DFT-HSE06 gives the (10-10) surface of Ga2AlSb3 in P63mc (11.2 Å film) a theoretical smallest valence-to-conduction band gap at the same k-point of 1.072 eV.
DFT-HSE06 predicts that K2NiF4-type Ca2SiO4 has a theoretical smallest valence-to-conduction band gap at the same k-point of 6.952 eV.
DFT-r2SCAN gives the (110) surface of Cd2OS in I-42d (3.9 Å film) a theoretical smallest valence-to-conduction band gap at the same k-point of 2.126 eV.
DFT (LDA) predicts that ordered Ga0.4Al0.6As0.2Sb0.8 in Cm, #8 has a theoretical smallest valence-to-conduction band gap at the same k-point of 0.328 eV.
HSE12s predicts that ordered Mg0.5Hg0.5S(010) in Pna21, #33 (8.1 Å film) has a theoretical smallest valence-to-conduction band gap at the same k-point of 3.062 eV.
DFT-r2SCAN predicts that MgCdZnSe3 in Imm2, #44 has a theoretical smallest valence-to-conduction band gap at the same k-point of 1.853 eV.
DFT-HSE06 predicts that BaCu2HfSe4(001) in I222, #23 (12.7 Å film) has a theoretical smallest valence-to-conduction band gap at the same k-point of 2.696 eV.
HISS predicts that ordered In0.6Ga0.4As0.2Sb0.8 in Imm2, #44 has a theoretical smallest valence-to-conduction band gap at the same k-point of 0.507 eV and a mh* (harmonic average over directions) of 0.079 m_e.
DFT-HSE06 predicts that YScN2 in R-3m, #166 has a theoretical smallest valence-to-conduction band gap at the same k-point of 1.709 eV.
DFT-HSE06 gives CdPbO3(10-11) in R-3, #148 (9.3 Å film) a theoretical smallest valence-to-conduction band gap at the same k-point of 1.539 eV.
HSE03 gives ordered Mg0.5Hg0.5Se(010) in Cm, #8 (10.7 Å film) a theoretical smallest valence-to-conduction band gap at the same k-point of 1.980 eV.
HSE06+D3(BJ) gives β-TeI a theoretical smallest valence-to-conduction band gap at the same k-point of 1.625 eV. When TeI (P-1) is measured, the band gap is 1.1 eV (300 K, thermal activation).
DFT-PBEsol gives the (001) surface of K2UO4 in I4/mmm (6.6 Å film) a theoretical smallest valence-to-conduction band gap at the same k-point of 2.055 eV.
HISS predicts that BaBi2O4 in R-3m, #166 has a theoretical smallest valence-to-conduction band gap at the same k-point of 4.124 eV and a mh* (harmonic average over directions) of 0.956 m_e.
DFT-HSE06 predicts that ordered Mg0.5Hg0.25Zn0.25Te in P3m1, #156 has a theoretical smallest valence-to-conduction band gap at the same k-point of 1.353 eV.
DFT-HSE06 gives orthorhombic-I HfO2(010) (10.0 Å film) a theoretical smallest valence-to-conduction band gap at the same k-point of 5.450 eV. As measured, bulk HfO2 (monoclinic, P21/c) has a smallest direct gap of 5.61 eV (powder, 300 K, diffuse reflectance).